Computed values

MgPtAl in Pnma, neutral point defect V_Mg, 24-atom simulation cell | PBEsol | density of states within about 0.4 eV of the Fermi level: 0.364 states/eV per atom
CsKNa2Te2 in P-3m1, (10-10) surface, 13.9 Å film | HSE06 | electron affinity: 2.48 eV
BaPt4Si4 in I4/m | PBEsol | density of states within about 0.2 eV of the Fermi level: 0.286 states/eV per atom | shear modulus (Hill average): 50.72 GPa | Young's modulus (Hill average): 135.5 GPa | elastic constant C11: 189.7 GPa | elastic constant C12: 110.9 GPa | elastic constant C13: 86.00 GPa
Y3Cu4Zn2 in C2/m | HSE06 | density of states within about 0.2 eV of the Fermi level: 0.609 states/eV per atom
B1 CeN, (110)-oriented surface, film thickness 3.5 Å | PBEsol | work function: 2.34 eV
IrRhZnGa in F-43m, (110) surface, 4.2 Å film | PBEsol | density of states within about 0.2 eV of the Fermi level: 1.081 states/eV per atom
delta-AuSn in P6_3/mmc, point defect Cr_Au, sublattice concentration 1/16 | PBEsol+DMFT | largest lasting moment of a d shell in the paramagnet: 3.932 μB | largest instantaneous moment of a d shell: 4.073 μB
Y2PdAuAl4 in Amm2, (010)-oriented surface, film thickness 10.9 Å | WC | work function: 3.71 eV
Cs4HgP2 in R-3m, neutral point defect Hg_P, 28-atom cell, μ_i = μ_i(pure element) | HSE06 (remark: doubtful: it includes the strain energy of another functional's geometry) | formation energy: 1.52 eV
FeNb2O6 in C2/m | r2SCAN+rVV10 | electron effective mass: 1.76 electron masses
TaNb2WS8 in Imm2 | rVV10 | density of states within about 0.4 eV of the Fermi level: 0.584 states/eV per atom
defect wurtzite HC2N3, neutral point defect Li_i, 72-atom cell, μ_i = μ_i(pure element) | MACE-MPA-0 (machine-learned potential) | formation energy: -0.80 eV
HfIrCoIn in F-43m, (110)-oriented surface, film thickness 4.5 Å | PBEsol | surface energy: 1.74 J/m²
TaRh2 in Cmmm, (010)-oriented surface, film thickness 17.9 Å | HSE06 | calculated band gap: 0.00 eV
Sn3O4 in P2_1/c | M06-HF | calculated band gap: 7.99 eV; vs lab value: Sn3O4 (P21/c): band gap 2.61 eV (nanostructure, diffuse reflectance)
Hf4ZrCN4 in I4mm, point defect O_N (site 1 of 4), sublattice concentration 1/20 | PBEsol | substitution energy: -1.26 eV
Hf4CoBi2 in I4/mcm | PBEsol | elastic constant C33: 201.4 GPa | elastic constant C44: 52.30 GPa | Poisson's ratio (Hill average): 0.247 | longitudinal speed of sound in a polycrystal: 3.591 km/s | transverse speed of sound in a polycrystal: 2.081 km/s | elastic Debye temperature: 246.4 K
FrRb2Br3 in P-3m1 | SG4 (remark: doubtful: it includes the strain energy of another functional's geometry) | formation energy: -1.75 eV per atom
Ag2Cr3TaS8 in R-3m, neutral point defect V_Ag, 28-atom simulation cell | PBEsol+DMFT | largest lasting moment of a d shell in the paramagnet: 3.049 μB | largest instantaneous moment of a d shell: 3.289 μB
V4Pd5, thin (001)-oriented layer, around 7 angstroms thick, outermost palladium swapped out for platinum | r2SCAN (remark: doubtful: the cell isn't fully relaxed) | magnetic moment: 0.64 μB per atom
LaZnSi in I-4m2, neutral point defect V_La (next to 8 Si and 4 Zn), 30-atom cell, μ_i = μ_i(pure element) | PET-OMAD-S (machine-learned potential) | formation energy: 3.22 eV
TaW2MoP4 in P-6m2, (11-20)-oriented surface, film thickness 8.1 Å | optB88-vdW | work function: 4.80 eV
CaAg2SiSe4 in I222, (100)-oriented surface, film thickness 3.5 Å | MS-PBEl | ionization energy: 5.68 eV
ZrSnS2Te2 in Pm, freestanding sheet, 1-layer | r2SCAN | density of states within about 0.2 eV of the Fermi level: 0.254 states/eV per atom